compound & symmetry & case & theory & remark & volume [Å³ per atom] & expt. \\
\hline
W$_{3}$Ta & Immm, no. 71 & +1.5% biaxial strain in the (100) plane & r²SCAN & - & 16.7 & - \\
Ti$_{3}$C$_{2}$As & P6$_{3}$/mmc, no. 194 & - & r2SCAN+D3(BJ) & - & 12.0 & - \\
Pb$_{2}$Si$_{7}$C & R3m, no. 160 & - & r²SCAN & - & 21.4 & - \\
W$_{3}$Zr$_{3}$C$_{5}$ & Cm, no. 8 & +2% biaxial strain in the (001) plane & rev-vdW-DF2 & - & 12.8 & - \\
HfTi2Se6 & C2/m & - & r²SCAN & - & 24.3 & - \\
ordered PbSi$_{0.25}$Ge$_{0.75}$ & R3m, no. 160 & - & SevenNet-l3i5 (machine-learned potential) & doubtful: it relaxed to a cell whose proportions differ from the given one's by over 8% & 31.8 & - \\
MgInSb & R3m, no. 160 & -3.6% biaxial strain in the (0001) plane & PBEsol & - & 26.2 & - \\
cubic K$_{2}$TeBr$_{6}$ & Fm$\bar{3}$m, no. 225 & - & PBEsol & - & 33.3 & volume 34.47 Å³/atom (diffraction) \\
MnCoHfSi2 & I-4m2 & - & SOGGA & - & 13.3 & - \\
ordered Mg$_{0.5}$Hg$_{0.5}$S & P3m1, no. 156 & - & SCAN+rVV10 & - & 23.9 & - \\
Sn$_{2}$HfSe$_{6}$ & R$\bar{3}$, no. 148 & -1% biaxial strain in the (0001) plane & rev-vdW-DF2 & - & 26.0 & - \\
CoB$_{2}$O$_{4}$ & C2/c, no. 15 & spins parallel & PBEsol+U & - & 7.6 & - \\
Rh$_{2}$CoFe$_{5}$ & I4/mmm, no. 139 & -0.75% biaxial strain in the (001) plane & CHGNet 0.3.0 (machine-learned potential) & - & 12.6 & - \\
Cu$_{2}$Ni$_{9}$Fe & P4/mmm, no. 123 & - & PBEsol & - & 10.6 & - \\
rhombohedral double perovskite TaBiBa$_{2}$O$_{6}$ & - & at 12 GPa & r²SCAN & - & 14.7 & - \\
MgCu4Sn-type Ni$_{4}$LaMg & - & +3% biaxial strain in the (001) plane & PBEsol & - & 14.8 & - \\
NiCo$_{3}$Yb$_{2}$Si$_{4}$ & C222, no. 21 & - & PET-OMat-S (machine-learned potential) & - & 14.3 & - \\
Rh5Al3 & Cmmm & +0.5% biaxial strain in the (001) plane & MACE-MPA-0 (machine-learned potential) & - & 13.9 & - \\
GaTi$_{3}$C & Pm$\bar{3}$m, no. 221 & +1.5% biaxial strain in the (001) plane & r2SCAN+SOC & - & 14.6 & - \\
SnAlPt$_{2}$Ca & P4/nmm, no. 129 & - & PET-MAD-S 1.6 (machine-learned potential) & - & 20.6 & - \\
Sr3CaAg8 & C2 & at 2 GPa & r²SCAN & - & 24.0 & - \\
MoP$_{2}$ & Cmc2$_{1}$, no. 36 & at 6 GPa & PET-OMat-S (machine-learned potential) & - & 14.3 & - \\
PtPd$_{3}$Ta$_{4}$ & Fmm2, no. 42 & - & EAM (force field) & doubtful: it relaxed to a cell whose proportions differ from the given one's by over 8% & 16.8 & - \\
Hg3ZnSTe3 & R3m & - & r²SCAN & - & 31.4 & - \\
NiAs-type VS & - & at 2.5 GPa & PBEsol & - & 12.6 & VS (P63/mmc) at ambient pressure: volume 14.21 Å³/atom (diffraction) \\
MoTi$_{3}$C$_{4}$ & I4/mmm, no. 139 & - & HISS & - & 9.8 & - \\
Al$_{8}$Fe$_{4}$Hf & I4/mmm, no. 139 & at 5 GPa & LDA & - & 12.8 & - \\
rock-salt CdTe & Fm-3m & +0.75% biaxial strain in the (110) plane & r²SCAN & - & 28.4 & unstrained CdTe (F-43m): volume 34.01 Å³/atom (diffraction) \\
ordered Mg$_{0.5}$Zn$_{0.5}$S$_{0.875}$Se$_{0.125}$ & P3m1, no. 156 & - & r²SCAN & - & 21.4 & - \\
NbIrCoAl & P42/mmc & - & PBEsol & - & 14.1 & - \\
Ag4In & R-3m & - & MACE-MPA-0 (machine-learned potential) & - & 19.4 & - \\
GaBiAg$_{2}$Se$_{4}$ & C2/m, no. 12 & - & PBEsol & - & 21.6 & - \\